When orthorhombic Ta<sub>2</sub>NbReSe<sub>8</sub> (Pmm2) is calculated with rev-vdW-DF2, the volume is 21.5 Å3/atom.
When trigonal ZrTaGeSn (P3m1) is calculated with PBEsol, the volume is 20.5 Å3/atom.
When monoclinic Ru<sub>7</sub>Ga<sub>3</sub> (C2/m) is calculated with HSE06, the volume is 13.6 Å3/atom.
When monoclinic MoSn<sub>3</sub>S<sub>5</sub>Se<sub>3</sub> (Cm) is calculated with r2SCAN, the volume is 24.7 Å3/atom.
We ran r2SCAN on monoclinic Pd<sub>4</sub>Cu<sub>3</sub>Sn<sub>2</sub> (C2/m) (+2% biaxial strain in the (100) plane) and found that its volume is 15.3 Å3/atom.
We ran HISS on rhombohedral ordered In<sub>0.8</sub>Al<sub>0.2</sub>P<sub>0.2</sub>Sb<sub>0.8</sub> (R3m) and found that its volume is 31.4 Å3/atom.
When cubic VRh<sub>3</sub> (Pm-3m) is calculated with TPSS, the volume is 13.5 Å3/atom. When it is measured, the volume is 13.66 Å³/atom (diffraction).
When tetragonal AgGeSeF (P4/nmm) is calculated with optB88-vdW, the volume is 18.3 Å3/atom.